Calculated properties

Fe2SeTe in P-3m1 by SCAN => spin polarization near the Fermi level -40.99 %, largest single-site spin moment (m_max) 3.182 Bohr magnetons
HfZrTi2O8 in Cmm2, -0.5% uniaxial strain along [100] by r²SCAN => theoretical bandgap 2.72 eV
TiSnO4 in P21, No. 4 by GGA-PBE => mean bond length between the Ti site and its 4 nearest neighbours 1.814 Å
Al2AsSb in P-4m2, No. 115, +3% biaxial strain in the (001) plane by SevenNet-l3i5 (machine-learned potential) (remark: without LO-TO splitting) => top zone-centre optical mode 312 cm^-1
Sn2CO2 in I-4m2, No. 119 by revPBE+D3(BJ) => theoretical bandgap 0.23 eV
GeSiO4 in Cmmm by LDA => mean atomic volume 8.4 A^3/atom
Cu2ZnSnSe4 in P4mm by MACE-MPA-0 (machine-learned potential) (remark: doubtful: it includes the strain energy of another functional's geometry) => formation energy -0.05 eV atom⁻¹; vs expt.: Cu2ZnSnSe4 (I-4): formation enthalpy -391.91 kJ/mol (298 K, calorimetry from elements)
V2CN in P-3m1, spins alternating (10-10) planes by GGA-PBEsol => magnetic moment per atom 0.00 μB per atom
TiS3 in P21/m, +0.75% biaxial strain in the (001) plane by PBE+D3(BJ) => a-axis length 4.934 Å, b-axis lattice constant 3.400 Å, c-axis lattice parameter 8.639 Å, density 3.326 g/cm3, mean distance to the closest neighbouring atom 2.249 Å, shortest center-to-vertex distance in the Ti coordination polyhedron 2.455 Å; vs expt.: TiS3 (P21/m): a = 4.968, b = 3.401, c = 8.81 Å (295 K, powder X-ray diffraction, on the paper's own axes); unstrained TiS3 (P21/m): density 3.25 g/cm³ (x-ray)
SrPbTi2O6 in P4/mmm, No. 123, +2.4% biaxial strain in the (001) plane, other dimensions held by HSE => theoretical bandgap 3.16 eV; vs expt.: Pb0.5Sr0.5TiO3 (alloy): optical gap 3.55 eV (film)
SnCdSe2, freestanding sheet, +1.5% uniaxial strain along a shortest lattice vector by r²SCAN => a-axis length 4.087 Å, b-axis lattice constant 11.18 Å, mean distance to the closest neighbouring atom 2.633 Å, vertical distance between the top and bottom atoms 3.347 Å, shortest center-to-vertex distance in the Se coordination polyhedron 2.604 Å, maximum distance from Se to its first-shell neighbors 2.822 Å
B2 CoAl by PET-OMat-S (machine-learned potential) => polycrystalline shear modulus in the Voigt-Reuss-Hill approximation 101.8 GPa, Young's modulus E in the Hill approximation 256.0 GPa, elastic constant C11 260.2 GPa, elastic constant C12 133.9 GPa, elastic constant C44 140.2 GPa, Poisson's ratio (Voigt–Reuss–Hill average) 0.258; vs expt.: Young's modulus 300 GPa (B2, 250 K)
Pt3Fe in Cmmm, +3% biaxial strain in the (001) plane by PET-OMat-S (machine-learned potential) => strain-induced change in total energy 27.85 meV per atom, mean biaxial stress (tension positive) 9.998 GPa
Zr3GeO8 in Immm, No. 71 by GGA-PBE => theoretical bandgap 2.08 eV
CdZnSiO4 in Pmma, No. 51 by GGA-PBE (remark: without LO-TO splitting) => top zone-centre optical mode 875 cm^-1
Hf2ZrTiO8 in Pm, +0.8% uniaxial strain along [010] by GGA-PBEsol => maximum distance from Ti to its first-shell neighbors 2.306 Å, mean transverse normal strain -0.195 %